DFT results

HSE06 run on MgSc2S4 (space group Cmc21) finished: theoretical bandgap = 1.82 eV; vs measured: MgSc2S4 (Fd-3m): band gap = 3.0 eV (powder, 300 K, optical)
r2SCAN run on Co3Cu5 (space group P-3m1, No. 164) finished: theoretical bandgap = 0.00 eV
HSE06 run on Fe3NbO6 (space group Cc, No. 9) finished: theoretical bandgap = 0.95 eV
r²SCAN+rVV10 run on Ag3PtSbTe4 (space group P-3m1, No. 164) finished: theoretical bandgap = 0.00 eV
HSE06 run on Tl2SiTeO6 (space group P-31c, No. 163) finished: theoretical bandgap = 2.90 eV
HSE06 run on ZrSi2N4 (space group I-4, No. 82) finished: theoretical bandgap = 3.81 eV
r²SCAN+rVV10 run on MgMoF8 (space group P-1, No. 2) finished: theoretical bandgap = 3.90 eV
r2SCAN run on GaTaO4 (space group Pnc2), no spin finished: theoretical bandgap = 3.98 eV; vs measured: GaTaO4 (P2/c): band gap = 4.61 eV (powder, diffuse reflectance)
HSE06 run on SiCl4 (space group Pbcn) finished: theoretical bandgap = 7.06 eV
r2SCAN run on YRuVO6 (space group Pc, No. 7) finished: theoretical bandgap = 0.00 eV
r2SCAN run on Ni4Pd5Cu (space group P4/m, No. 83) finished: theoretical bandgap = 0.00 eV
r2SCAN run on Mg2Ta2O5 (space group P-3) (remark: without spin-orbit coupling) finished: theoretical bandgap = 0.00 eV
r2SCAN run on Hf4FeC3P2 (space group P2_1/m, No. 11) finished: theoretical bandgap = 0.00 eV
HSE06 run on Na2Cu3O4 (space group C2/m, No. 12) finished: theoretical bandgap = 2.65 eV
r²SCAN+rVV10 run on CsBi2VO6 (space group Cc, No. 9) finished: theoretical bandgap = 3.13 eV
QSGW run on AgMg2Ga2NOF12 (space group Cm, No. 8) finished: theoretical bandgap = 8.07 eV
GW (G₀W₀@HSE06) run on Cs2Cd3S6 (space group C2/c, No. 15), start: HSE06 finished: theoretical bandgap = 3.63 eV
r2SCAN run on Ca13La3O14 (space group P4mm) finished: theoretical bandgap = 0.00 eV
HSE06 run on Cs2HgP (space group R-3m, No. 166) finished: theoretical bandgap = 1.71 eV
r²SCAN+U+rVV10 run on FeAsO4 (space group C222_1, No. 20) finished: theoretical bandgap = 3.23 eV
r²SCAN+rVV10 run on Cs2In3 (space group I4/mmm, No. 139) finished: theoretical bandgap = 0.07 eV
HSE06 run on Cs8CrO5(N3)3F (space group P1) finished: theoretical bandgap = 1.82 eV
r2SCAN run on RbN2 (space group Immm, No. 71) finished: theoretical bandgap = 0.30 eV
r²SCAN+U run on MnSbO4 (space group I4_1md, No. 109) finished: theoretical bandgap = 0.00 eV